ScPtCu₂ (space group P4/mmm, tetragonal), (221) surface plane; DFT-r2SCAN; electron work function 4.1 eV
olivine-type Ca₂SnS₄; DFT-HSE06; calculated bandgap energy 3.5 eV; vs experiment: Ca2SnS4 (orthorhombic): band gap = 2.32 eV
Ti₇Nb₈FeC₁₆ (space group P-1, triclinic), without spin polarization; DFT-r2SCAN; enthalpy of formation -0.7 eV/atom
γ-TeO₂ (space group P2₁2₁2₁, orthorhombic), (011) surface plane; band alignment (HSE06, as a correction to r2SCAN) (remark: about 0.6 eV more on a face of like energy); ΔE_c vs cubic SiC (HSE06) 1.71 eV
Ti₄N (space group Pm-3m, cubic); DFT-r2SCAN; magnetic moment 0.0 μ_B/atom
LiCu15Zn8Ge8S32 (space group P-4), (101) surface; DFT-r2SCAN; surface energy σ 0.6 J/m²
Ba17Cr12SnS36 (space group P1), (10-1) surface; DFT-r2SCAN (remark: may be polar); surface energy σ 0.6 J/m²
Bi₆O₈S (space group R-3, rhombohedral); DFT-HSE06; average volume per atom 19 Å³ per atom
BaGeSi₃O₉ (space group P-6c2, hexagonal); r2SCAN+rVV10; average volume per atom 13 Å³ per atom
HfCo3 (space group Pm-3m); DFT-r2SCAN; theoretical density 11.61 g/cm^3; energy relative to the most stable decomposition products 156 meV/atom; cohesive energy 5.22 eV/atom; total DOS at the Fermi energy 1.04 per eV per atom
Sc2CO (space group R-3m); DFT-HSE06; calculated bandgap energy 0.4 eV
MgSn₂O₅ (space group Cmcm, orthorhombic); DFT-r2SCAN; enthalpy of formation -2.1 eV/atom
Mg₂HgCdS₄ (space group I-42m, tetragonal); DFT-r2SCAN; electronic dielectric permittivity ε_el (r2SCAN meta-GGA) 5.01
Mg₁₆Ti₇SnO₃₂ (space group C2, monoclinic), (10-1) surface plane; DFT-r2SCAN; surface energy σ 2.0 J/m²
InBr (space group Cmcm), (001) surface; r2SCAN+rVV10; surface energy σ 0.3 J/m²
CaIr (space group R-3m); r2SCAN+rVV10; site magnetic moment (max.) 0.58 Bohr magnetons; saturation magnetisation μ_0M_s 0.18 T; magnitude of the spin polarisation of the Fermi-level density of states 29 %; ferromagnetic stabilization energy relative to the lowest competing magnetic order 5 meV per magnetic atom
Rb2Mn2C12O12·2H2O (space group P21/c); DFT-r2SCAN; elongation of the equilibrium morphology 1.29; flatness of the minimum-surface-energy crystal shape 1.51; relative area of the most exposed facet family in the Wulff construction 33 %; average surface energy γ_avg of the Wulff particle 0.38 J/m²; formation energy of a 5 nm nanoparticle -1.079 eV/atom; sphericity of the Wulff shape 0.85
Ti3NbTl2C2 (space group P3m1); r2SCAN+rVV10; magnetic moment 0.0 μ_B/atom
full-Heusler Ni₂MnSn; DFT-r2SCAN; enthalpy of formation -0.2 eV/atom; vs experiment: formation enthalpy = -118.8 kJ/mol (298 K, direct reaction calorimetry)
KBa3LaIn4Bi5 (space group Pc); r2SCAN+rVV10; theoretical density 7.09 g/cm^3; energy relative to the most stable decomposition products 41 meV/atom; cohesive energy 3.26 eV/atom; total DOS at the Fermi energy 0.64 per eV per atom
fluorite-type CoSi₂ (space group Fm-3m, cubic), Nᵢ; DFT-r2SCAN; single-atom nitrogen binding energy in the host -1.45 eV; volume change on inserting one N atom 10.5 Å3; difference in total cell magnetic moment (with minus without one interstitial N atom) 0.00 Bohr magnetons
GaMoO3 (space group C2/c), neutral Mo vacancy; r2SCAN+U; net magnetic moment of the vacancy supercell relative to the pristine supercell 2 Bohr magnetons
hexagonal elpasolite Cs₂NaCrF₆; r2SCAN+rVV10; incompressibility 44 GPa
TaNi₆Ga (space group P4/mmm, tetragonal), (112) surface plane, without spin polarization; DFT-PBEsol; surface energy σ 2.4 J/m²